When the (110) Ru<sub>2</sub>NbTa surface (P4/mmm, No. 123) (6.5-Å-thick slab) is calculated with MACE-MPA-0 (machine-learned potential), the γ<sub>surf</sub> is 2.18 J/m2. We ran DFT-LDA on K2BiSbF12 (Cmmm) and found that its hole effective mass (harmonic mean over directions) is 4.828 m0, its frequency of the highest optical mode at Γ in the computed cell is 648.1 cm^-1 and its mixing energy relative to KBiF<sub>6</sub> and KSbF<sub>6</sub> in the P42/mcm structure is 0.832 meV per atom. We ran HSE06 hybrid DFT on the (11-20) SnPb<sub>4</sub>Se<sub>4</sub>Te surface (R3m, No. 160) (6.5-Å-thick slab) and found that its calculated band gap is 0.80 eV. In the lab, bulk SnPb4Se4Te (alloy, Fm-3m) shows a band gap of 0.14 eV (300 K, handbook value). We ran DFT (PBE) on the (0001) phenacite-type Ge<sub>3</sub>N<sub>4</sub> surface (7.8-Å-thick slab) and found that its electron affinity χ is 5.23 eV. We ran DFT (PBE) on the (11-20) Pb<sub>2</sub>GaHg<sub>2</sub>Pt surface (R-3m, No. 166) (9.5-Å-thick slab) and found that its avg. NN distance r<sub>NN</sub> is 2.861 angstrom, its vertical distance between the film's topmost and bottommost nuclei is 7.305 angstrom and its shortest interatomic distance d<sub>min</sub> is 2.792 angstrom. When the (110) AlAs surface (10.1-Å-thick slab) is calculated with DFT-LDA, the electron affinity χ is 4.75 eV. In experiments on AlAs (F-43m), the electron affinity is 3.5 eV (approximate value). When the (10-11) surface of NiAl (P6/mmm) (4.8 Å film) is calculated with DFT (PBE), the near-Fermi-level density of states (DOS, window half-width ≈ 0.2 eV) is 0.648 states/eV per atom. We ran HSE06@PBE on a neutral Mg-on-Zn antisite in MgCd2ZnO4 (Pm) (32-atom cell) and found that its calculated largest E<sub>g</sub> near the Fermi energy is 2.097 eV and its calculated ε(lowest unoccupied) − ε(highest occupied) is 2.097 eV. When Fe2MoNi2 (C2/m) is calculated with LAK (remark: doubtful: it includes the strain energy of another functional's geometry), the mixing energy relative to Fe<sub>3</sub>Ni<sub>2</sub> and Mo<sub>3</sub>Ni<sub>2</sub> in the C2/m structure is 148.6 meV per atom. When an ultrathin sheet of BiSnSbTe<sub>4</sub> (R-3m, No. 166) (layer count 2) is calculated with HSE06 hybrid DFT, the calculated band gap is 0.73 eV. We ran PBE+D3(BJ) on Te<sub>I</sub> (next to 2 Cd) in MgCdBr<sub>2</sub>I<sub>2</sub> (Pmm2, No. 25) (substitution level 1/8) and found that its a is 4.237 angstrom, its b-axis lattice constant is 4.187 angstrom, its unit-cell edge length c is 12.03 angstrom, its avg. dopant–NN distance (2 neighbors) is 2.763 angstrom and its relative variation of the volume per atom is -0.559 %. When the (110) Mo<sub>2</sub>W surface (I4/mmm, No. 139) (6.7-Å-thick slab) is calculated with r2SCAN meta-GGA, the near-Fermi-level density of states (DOS, window half-width ≈ 0.2 eV) is 0.900 states/eV per atom. We ran DFT (PBEsol) on P<sub>Se</sub> (site 3 of 5) in TeSe<sub>5</sub> (P1, No. 1) (substitution level 1/25) and found that its ΔE<sub>sub</sub> is 0.55 eV. We ran DFT (PBE) on the (100) YB<sub>4</sub> surface (P4/mbm, No. 127) (3.5-Å-thick slab) and found that its γ<sub>surf</sub> is 2.00 J/m2. We ran DFT (PBEsol) on H<sub>i</sub><sup>0</sup> in TiZr<sub>2</sub>HfO<sub>8</sub> (Cmm2, No. 35) (24-atom supercell) (remark: doubtful) and found that its total spin magnetic moment of the cell is 0.999 μ_B and its maximum spin magnetic moment on a single atom is 0.384 μ_B. When V<sub>Se</sub><sup>0</sup> (site 2 of 3) in Ge<sub>8</sub>S<sub>2</sub>Se<sub>3</sub>Te<sub>3</sub> (Pm, No. 6) (32-atom supercell) is calculated with r²SCAN+rVV10, the calculated largest E<sub>g</sub> near the Fermi energy is 0.433 eV and the calculated ε(lowest unoccupied) − ε(highest occupied) is 0.433 eV.